When BiINaP (space group R3m) is calculated with PET-OMat-S (machine-learned potential), the bulk modulus is 29 GPa.
We ran MACE-MPA-0 (machine-learned potential) on Bi2O6PbSn (space group R-3) and found that its bulk modulus is 69 GPa.
We ran MACE-MPA-0 (machine-learned potential) on MgZnSi2O6 (space group Cm) and found that its bulk modulus is 77 GPa.
We ran GGA-PBE on TiH2 (space group Fm-3m) (on the lattice of ZrH2) and found that its bulk modulus is 41 GPa. Experiment gives TiH2 (I4/mmm) a bulk modulus of 142 GPa (powder, synchrotron X-ray diffraction to 90 GPa).